compound, space group, case, functional, cell volume per atom [Å^3/atom], observed
Mg4SiSn, "P4/mmm, No. 123", -, rMS-RPBEl, 24.1, -
HgIn2SeTe3, "P1, No. 1", -, optPBE-vdW, 35.7, -
CaMgPtGe2, I-4m2, -, hybrid DFT (HSE06), 19.3, -
Hg4SSeTe2, "I-42m, No. 121", -, PET-MAD-S 1.6 (machine-learned potential), 31.6, -
RbAu2PSe4, "I222, No. 23", -, DFT (PBEsol), 27.9, -
PdCu3, "Pmm2, No. 25", -, PET-MAD-S 1.6 (machine-learned potential), 12.4, PdCu3 (P4/mmm): volume 12.50 Å³/atom (diffraction)
D022 VNi3, I4/mmm, -, AM05, 10.7, volume 11.14 Å³/atom (diffraction)
CoPd3, "P4/mmm, No. 123", (001) in-plane biaxial strain of -1%, MEAM (force field), 13.7, -